Simulation summary

OsAsSb (Pmn2$_{1}$, orthorhombic)
functional: DFT (PBEsol)
remark: doubtful
low-frequency dielectric constant: 35

La$_{6}$Sb$_{3}$Se$_{2}$S (C2/m, monoclinic)
functional: r2SCAN+D3(BJ)
heat of formation: -1.9 eV atom⁻¹

Ca$_{4}$La$_{4}$IrRu (I4/mmm, tetragonal)
functional: HSE06 hybrid DFT
V/N: 37 Å³ per atom

Mg$_{2}$Cd$_{2}$SeTe$_{3}$ (Fmm2, orthorhombic)
functional: PET-OMAD-S (machine-learned potential)
V/N: 32 Å³ per atom

MoSi2-type Cr$_{2}$Al, uniaxial strain ∥ [100]: +1%
functional: DFT (PBEsol)
V/N: 12 Å³ per atom

L12 PtNi$_{3}$
functional: WC
V/N: 12 Å³ per atom

SrSb2Sc2O7 (R32)
functional: DFT (PBEsol)
hole effective mass (harmonic mean over directions): 1.625 mₑ
G$_{VRH}$: 13.39 GPa
isotropic Young's modulus in the Voigt–Reuss–Hill (VRH) scheme: 36.24 GPa
elastic tensor component C$_{11}$: 91.62 GPa
elastic tensor component C$_{12}$: 56.21 GPa

FrRbLuInI$_{6}$ (F-43m, cubic)
functional: PET-MAD-S 1.6 (machine-learned potential)
highest Γ-point phonon frequency of the simulation cell: 126.6 cm-1

BaCu$_{2}$GeS$_{4}$ (P3$_{1}$21, trigonal), P = 1 GPa
functional: DFT (PBEsol)
V/N: 21 Å³ per atom
measured: BaCu2GeS4 (P31) at ambient pressure: volume 21.65 Å³/atom (diffraction)

HfZrPtSe6 (P3m1), +0.5% biaxial strain in the (0001) plane
functional: r2SCAN+rVV10
remark: without LO-TO splitting
ω$_{max}$(Γ): 264 cm-1

Ta2O5 (Cmmm), +2.4% biaxial strain in the (100) plane
functional: DFT (PBEsol)
V/N: 14 Å³ per atom
measured: unstrained Ta2O5 (Pmmm): volume 12.73 Å³/atom (diffraction)

RbNaAsH (P3m1, trigonal), with the lattice vectors of CsNaAsH
functional: DSH
theoretical direct band gap: 1.872 eV

CeScSi (I4/mmm, tetragonal)
functional: DFT (PBEsol)
V/N: 23 Å³ per atom
measured: volume 24.26 Å³/atom (diffraction)

InGa2AlAs4 (I-4)
functional: DFT (PBEsol)
Debye temperature (elastic): 311.9 K

InGaP$_{2}$ (P3m1, trigonal)
functional: DFT-LDA
V/N: 22 Å³ per atom

KSrRhH6 (F-43m), +3% biaxial strain in the (110) plane, other dimensions held
functional: PET-OMAD-S (machine-learned potential)
strain energy: 5.218 meV/atom
average in-plane normal stress (+ tensile, − compressive): 2.068 GPa